With PBE, we obtain for ordered Sn<sub>0.75</sub>Si<sub>0.25</sub>O<sub>2</sub> [Cmmm, No. 65] (under uniaxial strain of +1% in the [001] direction) a theoretical band gap of 0.89 eV. With MS2, we obtain for the cobalt aluminum oxide CoAlO<sub>3</sub> [R-3, No. 148] (at 9 GPa) a theoretical band gap of 2.81 eV. With HSE06@PBE, we obtain for Cs2ZrBr3I3 [R3m] (+2% biaxial strain in the (0001) plane) a theoretical band gap of 3.35 eV. Calculations on Mg<sub>2</sub>AsI [R3m, No. 160] (+1.5% biaxial strain parallel to (0001)) with PBE+D3(BJ) yield a theoretical band gap of 0.79 eV. Calculations on ordered InSb<sub>0.25</sub>As<sub>0.75</sub> [P-43m, No. 215] with HSE06 yield a theoretical band gap of 0.40 eV. Calculations on Bi<sub>2</sub>O<sub>2</sub>S [R3m, No. 160] with rev-vdW-DF2 yield a theoretical band gap of 1.12 eV. With GW (G0W0@PBE), we obtain for sphalerite-type CdSe (+2% biaxial strain parallel to (001)) a theoretical band gap of 1.14 eV. Measurements on unstrained CdSe (zincblende, F-43m) find a band gap of 1.7 eV (300 K). With PBE0@PBE, we obtain for GeSi<sub>2</sub>C<sub>3</sub> [I-4m2, No. 119] a theoretical band gap of 2.92 eV. Calculations on ordered MoS<sub>1.5</sub>Se<sub>0.25</sub>Te<sub>0.25</sub> [Pm, No. 6] (at 4 GPa) with LDA yield a theoretical band gap of 0.21 eV. Calculations on ordered InGa<sub>0.5</sub>Al<sub>0.5</sub>S<sub>3</sub> [P-6m2, No. 187] (at 1 GPa) with HSE06@PBE yield a theoretical band gap of 1.27 eV. Calculations on ordered Sn<sub>0.5</sub>Si<sub>0.5</sub>O<sub>2</sub> [P2, No. 3] (-0.8% biaxial strain parallel to (100)) with PBEsol yield a theoretical band gap of 2.22 eV. With PBEsol, we obtain for Sn<sub>2</sub>F<sub>3</sub>I [Cmcm, No. 63] a theoretical band gap of 2.15 eV. Calculations on Sn2S3Te [R-3m] (+2% uniaxial strain along [11-20], other dimensions held) with PBEsol yield a theoretical band gap of 0.00 eV. Calculations on Ga<sub>6</sub>P<sub>4</sub>SbAs [Pm, No. 6] (-3.6% (001) biaxial strain, out-of-plane dimension fixed) with HSE06@PBE yield a theoretical band gap of 0.94 eV. With HSE06, we obtain for the yttrium gadolinium vanadium oxide YGdV<sub>2</sub>O<sub>6</sub> [P4/mmm, No. 123] (at the lattice parameters of LaGdV<sub>2</sub>O<sub>6</sub>) a theoretical band gap of 0.00 eV. With HSE06@PBE, we obtain for the tin oxide SnO<sub>2</sub> [Fd-3m, No. 227] a theoretical band gap of 3.52 eV. As measured, SnO2 (P42/mnm) has a band gap of 3.6 eV (300 K, optical).